DFT results

formula	space group	system	method	remark	result	experiment
hexagonal NbB2	-	-	AM05	-	density of states within about 0.4 eV of the Fermi level 0.350 states/eV per atom	-
orthorhombic Co10SiGe	Imm2	-	HISS	doubtful: the cell isn't fully relaxed	density of states within about 0.4 eV of the Fermi level 0.245 states/eV per atom; spin polarisation near the Fermi level -12.52 %; largest spin moment on one atom 2.231 μB; energy of mixing from Co5Si and Co5Ge in the P-62m structure 57.44 meV/atom	-
monoclinic In4Pb	C2/m	-	r2SCAN+SOC	-	density of states within about 0.4 eV of the Fermi level 0.444 states/eV per atom	-
fcc Zr	-	-	DFT (r2SCAN)	-	density of states within about 0.4 eV of the Fermi level 1.407 states/eV per atom	-
trigonal GaAl5N3As3	P3m1	-	DFT (r2SCAN)	-	density of states within about 0.4 eV of the Fermi level 0.072 states/eV per atom	-
VMoCu2Al2	P4mm	-	vdW-DF-cx	-	density of states within about 0.4 eV of the Fermi level 0.507 states/eV per atom	-
tetragonal MgInZr8Ag2	I4/mmm	-	optB88-vdW	-	density of states within about 0.4 eV of the Fermi level 0.912 states/eV per atom	-
rhombohedral Cu2AlGa3O8	R-3m	-	v2-sregTM	-	density of states within about 0.4 eV of the Fermi level 0.406 states/eV per atom; spin polarisation near the Fermi level -87.81 %; largest spin moment on one atom 0.655 μB	-
tetragonal VMn2Ga	P4/mmm	-	DFT (r2SCAN)	doubtful	density of states within about 0.4 eV of the Fermi level 0.358 states/eV per atom; spin polarisation near the Fermi level 35.41 %; highest zone-centre vibration of the computed cell 291.8 cm⁻¹; largest spin moment on one atom 3.347 μB	VMn2Ga (Fm-3m): ordered moment = -1.28 μB (for Mn, 295 K, neutron diffraction at room temperature)
monoclinic Ca3FeCu2O6	C2/m	-	DFT (LDA)	-	density of states within about 0.4 eV of the Fermi level 0.309 states/eV per atom; spin polarisation near the Fermi level -58.20 %; largest spin moment on one atom 2.612 μB	-
monoclinic Nb9Fe2Ru	C2/m	biaxially strained by -1% in the (001) plane	hybrid DFT (HSE06)	-	density of states within about 0.4 eV of the Fermi level 0.465 states/eV per atom; energy relative to the unstrained cell 3.651 meV/atom; mean in-plane stress, positive in tension -3.656 GPa	-
orthorhombic Zr2O	Pnnm	-	N12	-	density of states within about 0.4 eV of the Fermi level 0.510 states/eV per atom	-
monoclinic BaIr2Cu	Cm	-	hybrid DFT (HSE06)	-	density of states within about 0.4 eV of the Fermi level 0.644 states/eV per atom	-
V6C5	C2/m	on the lattice of Nb6C5	DFT (PBEsol)	-	density of states within about 0.4 eV of the Fermi level 0.632 states/eV per atom	-
trigonal Sn5Pb4Si3	P3m1	-	DFT (PBEsol)	-	density of states within about 0.4 eV of the Fermi level 0.249 states/eV per atom; shear modulus (Hill average) 18.32 GPa; Young's modulus (Hill average) 48.05 GPa; elastic constant C11 66.60 GPa; elastic constant C12 28.02 GPa; elastic constant C13 29.69 GPa	-
Ni2PtAg3Bi6	R-3	+0.5% biaxial strain in the (0001) plane	AM05	-	density of states within about 0.4 eV of the Fermi level 0.413 states/eV per atom	-